With revPBE0, we obtain for KTlRb2H4 (Cmmm) (in the CsRb2KH4 lattice) a lowest optical phonon frequency at Γ (imaginary shown as negative) of -243.9 1/cm. With DFT (LDA), we obtain for ZnPb2O2I2 (C2/m) a lowest optical phonon frequency at Γ (imaginary shown as negative) of 55.66 1/cm. With DFT-r2SCAN, we obtain for wurtzite AlN (+3.38% shear, axes [0001] and [11-20]) a lowest optical phonon frequency at Γ (imaginary shown as negative) of 249.0 1/cm, an average electronic part of the relative permittivity of 4.207 and a static refractive index n(0) averaged over directions of 2.051. As measured, unstrained AlN (P63mc) has an electronic permittivity of 4.6. As measured, unstrained AlN (wurtzite, P63mc) has a refractive index of 2.15 (300 K, infrared). With GFN1-xTB (tight binding), we obtain for ordered Sn0.25Si0.75 (P-3m1) (in the GeSi3 lattice) a lowest optical phonon frequency at Γ (imaginary shown as negative) of -31.82 1/cm. With DFT-r2SCAN, we obtain for Al2AgNi (R3m) a lowest optical phonon frequency at Γ (imaginary shown as negative) of 75.53 1/cm. With PET-OMat-S (machine-learned potential), we obtain for TlRb2KCl6 (R-3) a lowest optical phonon frequency at Γ (imaginary shown as negative) of 34.95 1/cm. Calculations on Al4N3P (P3m1) (pressure: 3 GPa) with DFT-r2SCAN yield a lowest optical phonon frequency at Γ (imaginary shown as negative) of 109.3 1/cm. Calculations on IrCr2 (Cmcm) (+3.38% shear, axes [100] and [010]) with DFT-PBEsol yield a lowest optical phonon frequency at Γ (imaginary shown as negative) of 102.0 1/cm. Calculations on CaMg2Sb2 (P-3m1) with DFT-r2SCAN yield a lowest optical phonon frequency at Γ (imaginary shown as negative) of 79.82 1/cm, an average lattice thermal conductivity at 300 K of 5.464 W m⁻¹ K⁻¹, a 300 K lattice thermal conductivity (LTC) transverse to the c axis of 5.717 W m⁻¹ K⁻¹, a lattice contribution to the c-axis thermal conductivity at 300 K of 4.958 W m⁻¹ K⁻¹ and a direction-averaged lattice contribution to the thermal conductivity at 300 K with every element isotopically pure of 5.538 W m⁻¹ K⁻¹. Experimentally, CaMg2Sb2 (P-3m1) has a thermal conductivity of 4.55 W/(m K) (polycrystal, 295 K, laser flash). Calculations on SnCa2GeS4 (P2/m) (in the Ca2SnGeSe4 lattice) with DFT-HSE06 yield a lowest optical phonon frequency at Γ (imaginary shown as negative) of -117.4 1/cm. Calculations on Pb2SrBa3S8 (C2) with DFT-PBEsol yield a lowest optical phonon frequency at Γ (imaginary shown as negative) of 46.69 1/cm, an average electronic part of the relative permittivity of 6.682 and a static refractive index n(0) averaged over directions of 2.585. Calculations on 2H-NbS2 (+6.75% shear, axes [1-100] and [0001]) with rev-vdW-DF2 yield a lowest optical phonon frequency at Γ (imaginary shown as negative) of 24.08 1/cm.